DFT results

[r²SCAN] Ba2AgZn3Al4 in P-4m2: calculated energy gap = 0.00 eV
[r²SCAN] HoWB₄ in Pbam: shortest B–B distance = 1.76 Å, NN W–B separation = 2.36 Å, NN Ho–B separation = 2.66 Å
[r²SCAN] Y₂Rh₅ZnB₂ in P4/mbm: absorption cross section per unit volume of a small sphere in water from 400 to 700 nm = 15 μm²/μm³, absorption cross section per unit volume of a small sphere in water from 700 to 1350 nm = 5.7 μm²/μm³
[r²SCAN] Ca₃PtZn₃ in C2/m: absorption cross section per unit volume of a small sphere in water from 400 to 700 nm = 31 μm²/μm³, absorption cross section per unit volume of a small sphere in water from 700 to 1350 nm = 5.6 μm²/μm³
[r²SCAN] Ca₂AlGeP in P2₁/m: calculated smallest valence-to-conduction band separation at the same k-point = 0.27 eV
[r²SCAN+rVV10] Ag₂ScAlSe₄ in Pmn2₁: G = 9.7 GPa, Young's modulus = 27.1 GPa, Poisson's ratio = 0.40, ρ = 4.90 g/cm3, bulk modulus under hydrostatic loading = 47.2 GPa, AU = 0.44
[r²SCAN] TiCuAl in Cmcm: formation energy = -0.35 eV/atom
[r²SCAN+U+rVV10] MnSn₂F₆ in C2/c: NN Mn–F separation = 2.04 Å, NN Sn–F separation = 2.13 Å
[r²SCAN] yttrium dialuminide (YAl₂) in P6₃/mmc: calculated energy gap = 0.00 eV; vs observed: YAl2 (Fd-3m): band gap 0 eV (a metal, no gap)
[r²SCAN+rVV10 shifted to the HSE06 gap] TlCaPuBr6 in P-31c: direct optical absorption onset E_onset at 1 μm⁻¹ = 3.63 eV, calculated absorption onset relative to the band gap = 0.33 eV, direct optical absorption onset E_onset at 10 μm⁻¹ = 5.68 eV, direct absorption coefficient at 589 nm = 0.00 per μm, limiting efficiency of a 0.5-micrometre-thick solar cell based on the direct absorption spectrum = 0.4 %
[r²SCAN] Ti6ON2 in P-31m: NN Ti–N separation = 2.09 Å, NN Ti–O separation = 2.12 Å
[r²SCAN+U+rVV10] AgFeBrCl3 in P1: E_hull = 59 meV per atom, ρ = 3.52 g/cm3
[r²SCAN] NaAgBi₂S₄ in I-4m2: basal-plane hole effective mass = 0.41 m0, mh* along c = 5.8 m0
[r²SCAN shifted to the HSE06 gap] potassium nitrite (KNO₂) in P2₁/c: direct optical absorption onset E_onset at 1 μm⁻¹ = 4.59 eV, calculated absorption onset relative to the band gap = 0.10 eV, direct optical absorption onset E_onset at 10 μm⁻¹ = 6.67 eV, direct absorption coefficient at 589 nm = 0.00 per μm, limiting efficiency of a 0.5-micrometre-thick solar cell based on the direct absorption spectrum = 0.0 %
[r²SCAN] TiFeRh₂ in P4/mmm: DOS at EF = 0.77 per eV per atom
[r²SCAN+U+rVV10] MnC₂O₄·2H₂O in C2/c: G = 14.6 GPa, Young's modulus = 38.1 GPa, Poisson's ratio = 0.30, ρ = 2.45 g/cm3, bulk modulus under hydrostatic loading = 20.0 GPa, AU = 7.0